ZrCoGe2 (P4/nmm) was studied in r²SCAN+rVV10, where its net magnetization equals 0.00 μB per atom.

Within HSE06, CdSb4O9 (P2/c) is found to have a computed E_g of 3.36 eV.

V8O (P4_2/mnm) was studied in Boltzmann equation in r²SCAN+rVV10 (remark: without scattering by electrons; metallic, and in good metals electrons carry most of the heat; the lattice part leaves out scattering by electrons, so may be too high), where its ratio of largest to smallest principal lattice thermal conductivity at 300 K from the phonon Boltzmann equation at the r²SCAN level equals 1.98, its smallest principal value of the lattice thermal conductivity tensor at 300 K from the Boltzmann transport equation with r²SCAN equals 31.03 W m-1 K-1, its orientation-averaged phonon thermal conductivity at 300 K from r²SCAN Boltzmann transport calculations equals 41.15 W m-1 K-1 and its direction-averaged lattice thermal conductivity κ_L for 20 nm grains at 300 K from dispersion-corrected r2SCAN equals 11.18 W m-1 K-1.

CoPbGe (F-43m) (wavelength: 555, thickness: 200) was studied in GGA-PBEsol, where its minimum plasma energy over polarizations equals 5.27 eV, its principal plasma energy ratio ħω_p,mid/ħω_p,max equals 1, its spectral reflectance at 555 nm equals 46 %, its plasmonic FOM (−Re ε/Im ε) at 555 nm equals 0.00, its L* equals 75.5 and its a* equals 5.

Within HSE06, KLi6TaO6 (R-3m) is found to have a formation energy from the elements of -2.27 eV per atom.

Within r²SCAN, spinel CdAl2S4 is found to have a shear elastic modulus of 36 GPa and a Young's modulus of 96 GPa.

Within derived from AMSET without the carriers' screening of phonons (r²SCAN's bands fitted to HSE06's, with spin-orbit coupling), and from the phonons' Boltzmann equation (r²SCAN+rVV10), CaMg5Sb4 (P-3m1) is found to have a figure of merit zT at 900 K and optimal hole doping, with κ_l scaled from its 300 K value of 0.63.

TlPb2Se3 (Immm) was studied in r²SCAN+rVV10, from the Fermi surface, where its ⟨ω_p⟩ equals 2.99 eV.

Within r²SCAN+rVV10, rhombohedral In2O3 is found to have a shear elastic modulus of 69 GPa and a Young's modulus of 183 GPa. Experimentally, In2O3 (phase not stated) has a Young's modulus of 160.03 GPa (film, 298 K, crystallised by plasma bombardment at -800 V bias, on glass, 30 nm indentation depth, nanoindentation).

Within PBEsol with the coupling to phonons, V2RuN (P6_3/mmc) is found to have an electronic specific heat coefficient γ of 7.89 mJ/(mol K²).

δ-AuSn (P63/mmc) was studied in r²SCAN, where its bulk modulus B equals 86 GPa.

Within r²SCAN, MnPdGe (P-62m) is found to have a spectral bandwidth of optical hyperbolicity of 0.00 eV, a C* value in CIELAB colour space of 3, a L* of 76, an a* of 2, a b* (yellowness/blueness) of 2 and a minimum plasma energy over polarizations of 3.77 eV.

Within r²SCAN+rVV10, for the best-conducting or the mean polarisation, Sc5Rh4Si6 (Immm) (remark: above a zero of ε1 at 0.98 eV that is too damped to count) is found to have a lowest plasmon resonance energy (max-conductivity or avg. polarization) of 19.01 eV.

Ca2CuBe2P3 (P6_3/mmc) was studied in r²SCAN+rVV10, where its bulk modulus B equals 85 GPa.

Within r²SCAN, KLuZnTe3 (Cmcm) is found to have an average volume per atom of 32.7 A^3/atom.

Within harmonic phonons (r²SCAN, with PBEsol+U's Born charges), TlFeF6 (R-3) is found to have a mean force constant of Tl (r2SCAN) of 277 N/m, a 1D u_rms(Tl) at 298 K (r2SCAN) of 0.1085 Å and a r2SCAN ω_min over optical modes at Γ and cell-doubling modes of 38 cm⁻¹.

B27 TiSi was studied in r²SCAN, where its density ρ equals 4.28 g/cc, its decomposition energy (negative if stable) equals -45 meV/atom, its cohesive energy of the solid equals 5.47 eV per atom and its density of states at the Fermi energy equals 0.24 per eV per atom. In experiments on TiSi (Pnma), the density is 4.34 g/cm³ (orthorhombic, printed as specific gravity).

Zr3NiO (Cmcm) was studied in r²SCAN, with independent particles, where its Im(ñ) of the film at 193 nm equals 2.04 and its 193 nm refractive index (RI) of the film equals 1.27.

Hf6CO2 (P-31m) was studied in r²SCAN, where its average volume per atom equals 15.6 A^3/atom.

Within r²SCAN, RbV4O10 (C2/m) (remark: the magnetic order is undecided) is found to have a largest local moment of 0.24 μB, a J_s of 0.00 T, a Fermi-level spin polarization magnitude of 0.00 % and a ferromagnetic stabilization energy relative to the lowest competing magnetic order of -1 meV per magnetic atom.

Within r²SCAN, orthorhombic Sr2Ge is found to have a κ_lat along the a axis at 300 K from the phonon Boltzmann equation in r2SCAN of 1.17 W m-1 K-1, a phonon thermal conductivity along b at 300 K from r²SCAN Boltzmann transport calculations of 1.23 W m-1 K-1, a c-axis κ_lat at 300 K from first-principles Boltzmann transport (r²SCAN) of 1.26 W m-1 K-1, a mean free path above which phonons carry half of the heat at 300 K (Boltzmann transport, r²SCAN) of 10.4 nm, a κ_L (avg., isotopically pure, 300 K, r2SCAN-BTE) of 1.23 W m-1 K-1 and a four-phonon contribution to the total scattering rate of heat-carrying phonons at 300 K (BTE, r2SCAN) of 9.0 %.

Within r²SCAN, ordered Mg0.4Zn0.6Se0.2S0.8 (I-4m2) is found to have a max. k_t² of 0.8 %, a maximum longitudinal piezoelectric strain coefficient of 3.5 pC/N, a maximum longitudinal piezoelectric stress coefficient of 0.25 C/m², a highest e31,f of a substrate-clamped film of 0.26 C/m², a highest longitudinal piezoelectric g constant of 49.9 mV m/N and a largest ratio of the squared effective piezoelectric coefficient e31,f to the absolute permittivity of 1.0 GPa.

Within r²SCAN, the (101) surface of In (I4/mmm) is found to have a WF of 3.91 eV. Experimentally, In (tetragonal, I4/mmm) has a work function of 4.12 eV.

Within HSE06, Ag2MgSiTe4 (I-42m) is found to have a computed direct gap E_g^dir of 1.43 eV and a computed band-gap energy (incl. SOC) of 1.20 eV.

Nd3In4Ge (I4/mcm) (non-spin-polarized) was studied in r²SCAN, where its density ρ equals 7.47 g/cc and its density of states at the Fermi energy equals 0.522 per eV per atom.

ScCu2Si2 (I4/mmm) was studied in Meep, on r²SCAN, where its ER of the wire-grid polarizer (WGP) at 193 nm equals 19.3 dB and its TM transmittance of the wire-grid polarizer at 193 nm equals 32 %.

Within r²SCAN+rVV10, the (103) face of CdSnP2 chalcopyrite is found to have a surface energy per unit area of 0.84 J/m2.

Within r²SCAN, α-LiGaO2 is found to have a κ_lat along the a axis at 300 K from the phonon Boltzmann equation in r2SCAN of 13.20 W m-1 K-1, a phonon thermal conductivity along b at 300 K from r²SCAN Boltzmann transport calculations of 13.20 W m-1 K-1, a c-axis κ_lat at 300 K from first-principles Boltzmann transport (r²SCAN) of 6.17 W m-1 K-1, a mean free path above which phonons carry half of the heat at 300 K (Boltzmann transport, r²SCAN) of 18.8 nm, a κ_L (avg., isotopically pure, 300 K, r2SCAN-BTE) of 10.98 W m-1 K-1 and a four-phonon contribution to the total scattering rate of heat-carrying phonons at 300 K (BTE, r2SCAN) of 9.7 %. Experiment gives LiGaO2 (Pna21) a thermal conductivity of 17 W/(m K) (single crystal, 295 K, 3-omega).

Ba(SH)I (P6_3mc) was studied in r²SCAN+rVV10, where its formation energy from the elements equals -1.48 eV per atom.

AgGaGe2Se6 (Cc) was studied in r²SCAN, where its computed E_g equals 1.56 eV. In experiments on AgGaGe2Se6 (Fdd2), the optical gap is 2.16 eV (single crystal, 300 K, at fixed absorption level 300 cm-1, optical transmission).

KNbWO6 (Ima2) was studied in r²SCAN, where its density ρ equals 4.82 g/cc, its decomposition energy (negative if stable) equals -7 meV/atom and its cohesive energy of the solid equals 6.17 eV per atom.

tetradymite (Bi2Te2S) (R-3m) was studied in r²SCAN, of the electrons alone, at long wavelengths, where its n_max − n_min equals 1.013 and its refraction index equals 4.132.